formula  space group  case  measured  functional  remark  vacuum work function [eV]
NiPd (112̄0)  P6̄m2  5.4 Å thick film  -  PBE  -  4.7
AgAl6  C2/m  (100) surface, 8.7 Å film  -  PBE  -  4.3
Pt₂Mo  -  film with its surfaces parallel to the (001) planes, ≈12 Å thick, Pt → Ag substitution at the outermost Pt sites  -  r²SCAN+rVV10  -  4.7
NiFeSi₂ (001)  P2₁  13.4 Å thick film  -  PBE  doubtful  4.5
Sn₄Au  -  film with its surfaces parallel to the (001) planes, ≈10 Å thick, Sn → Pb substitution at the outermost Sn sites  -  PBE  -  3.9
Mo₂Nb (101̄0)  P3̄m1  3.9 Å thick film  -  PBEsol  -  4.3
δ-TiN (001)  -  19.1 Å thick film  TiN (Fm-3m): work function 3.74 eV  PBE  -  2.9
WNb₂CN₂ (112̄0)  P3m1  7.4 Å thick film  -  PBE  -  4.2
NbTa₂HfO₈ (010)  Imm2  7.0 Å thick film  -  r²SCAN  -  4.3
SnCuO₂  P4mm  ultrathin sheet, N = 3 layers  -  PBEsol  doubtful  4.9
Pt₃Co₂Fe (010)  C2/m  3.8 Å thick film  -  PBE  -  5.1
NbTaC₂ (112̄0)  P6̄m2  9.2 Å thick film  -  LDA  -  4.4
Ni₄As₃Bi (100)  Imm2  5.5 Å thick film  -  PBEsol  -  4.6
WTe2  Pmn21  sheet, 1 layer  WTe2 (Pmn21): work function 4.9 eV ((001) face, laser ARPES)  LDA  -  4.6
cubic NbC (001)  -  11.1 Å thick film  NbC (Fm-3m): work function 3.8 eV  RPBE  -  3.5
TaAl  -  (110) film, about 12 Å thick ({100} on the underlying cubic axes)  -  PBE  -  4.1
WS₂  -  In dopant on a W site in a sheet, on 1 of 12 sublattice sites  -  PBE  -  5.4
Cd₂EuAs₂ (0001)  P3̄m1  14.2 Å thick film  -  r²SCAN  doubtful  3.3
L10 NiCo (110)  P4/mmm  6.9 Å thick film  -  LDA  -  4.9
AlSc₂ (101̄0)  P6₃/mmc  4.2 Å thick film  -  LDA  -  3.0
CaSi₂  -  film with its surfaces parallel to the (112̄0) planes, ≈8 Å thick, Ca → Cd substitution at the outermost Ca sites  -  PBE  -  4.8
MoPt2-type Ni₂V (010)  -  7.0 Å thick film  -  PBEsol  -  4.6
Al₃Cu₂ (0001)  P3̄m1  15.0 Å thick film  -  PBEsol  -  4.3
rutile VO₂ (100)  P4₂/mnm  6.8 Å thick film  VO2 (P21/c): work function 4.81 eV  PBE  -  5.3
L11 NiCu (112̄0)  R3̄m  7.4 Å thick film  -  r²SCAN  -  4.5
PdTa₂S₆  C2/m  ultrathin sheet, N = 2 layers  -  rev-vdW-DF2  -  5.7
Ni₂Pt  -  film with its surfaces parallel to the (001) planes, ≈12-Å-thick layer, film plane {110} in the underlying cubic frame  -  r²SCAN  -  4.4
Pb₄S₃Se (112̄0)  R3̄m  6.3 Å thick film  -  PBEsol  -  4.3
rock-salt HfC (001)  -  6.9 Å thick film  HfC (Fm-3m): work function 4 eV  PBEsol  -  4.0
TaZr₂C₃ (101̄0)  P3̄m1  11.2 Å thick film  -  r²SCAN  -  3.6
NbSTe  R3m  sheet, 1 layer  -  rev-vdW-DF2  doubtful  5.1
hexagonal SnNi₃ (0001)  -  4.2 Å thick film  -  RPBE  -  4.5